| Crystal | Space group | Case | Functional | Result | expt. |
|---|---|---|---|---|---|
| TaRuAs | F-43m | -1.5% biaxial strain in the (111) plane | B3PW91 | calculated smallest valence-to-conduction band gap at the same k-point 2.156 eV | - |
| monoclinic RbAgO2 | C2/c | - | r2SCAN | calculated smallest valence-to-conduction band gap at the same k-point 1.811 eV | - |
| LaZnPO | R-3m | -4.5% uniaxial strain along [11-20], other dimensions held | HSE06 | calculated smallest valence-to-conduction band gap at the same k-point 2.021 eV; elastic strain energy 22.88 meV atom⁻¹; axial stress under uniaxial loading (tensile positive) -9.125 GPa | unstrained LaZnPO (P4/nmm): band gap 1.5 eV (approximate) |
| rhombohedral GeAs2Te4 | R-3m | uniaxial strain ∥ [1-100]: -3.6%, transverse dimensions constant | CAM-B3LYP | calculated smallest valence-to-conduction band gap at the same k-point 1.745 eV | - |
| cubic MgCuP | F-43m | - | PBEsol | calculated smallest valence-to-conduction band gap at the same k-point 0.808 eV | - |
| monoclinic ordered Mg0.75Zn0.25O | C2/m | (100) biaxial strain, ε_∥ = +1.5%, ε_⊥ = 0 | HSE06 | calculated smallest valence-to-conduction band gap at the same k-point 5.272 eV | - |
| trigonal BeHg2Te3 | P3m1 | - | AK13 | calculated smallest valence-to-conduction band gap at the same k-point 0.622 eV | - |
| monoclinic TaNb2Se6H3 | Cm | - | rVV10 | calculated smallest valence-to-conduction band gap at the same k-point 1.585 eV | - |
| tetragonal Ag2ZnSiS4 | I-4 | under uniaxial strain of +1.6% in the [110] direction | HSE06 | calculated smallest valence-to-conduction band gap at the same k-point 2.943 eV; elastic strain energy 0.995 meV atom⁻¹; axial stress under uniaxial loading (tensile positive) 0.942 GPa | unstrained Ag2ZnSiS4 (Pc): optical gap 3.28 eV (at an unstated temperature, by diffuse reflectance spectroscopy) |
| Lu2Si2O7 | Fd-3m | - | HSE06 | calculated smallest valence-to-conduction band gap at the same k-point 7.208 eV | Lu2Si2O7 (C2/m): optical gap 7.15 eV (10 K, exciton peak in synchrotron VUV luminescence excitation) |
| In2SeMoO8 | Cmmm | - | HISS | calculated smallest valence-to-conduction band gap at the same k-point 2.809 eV | - |
| rhombohedral ordered Cd0.25Zn0.75O | R-3m | - | PBEsol+U | calculated smallest valence-to-conduction band gap at the same k-point 0.621 eV | Cd0.25Zn0.75O (alloy, P63mc): band gap 2.46 eV (film, near-band-edge luminescence) |
| monoclinic Ba2CaZnC4O12 | Pm | - | PBEsol | calculated smallest valence-to-conduction band gap at the same k-point 3.755 eV | - |
| zinc-blende AlP | F-43m | - | LC-ωPBE | calculated smallest valence-to-conduction band gap at the same k-point 9.056 eV | smallest direct gap 3.63 eV (zincblende, 4 K, optical) |
| tetragonal MgCuN | P42/mmc | - | HSE06 | calculated smallest valence-to-conduction band gap at the same k-point 0.770 eV | - |
| BaSiN2 | I-42d | - | MS0 | calculated smallest valence-to-conduction band gap at the same k-point 2.947 eV | BaSiN2 (Cmce): optical gap 4.1 eV (roughly, at an unstated temperature) |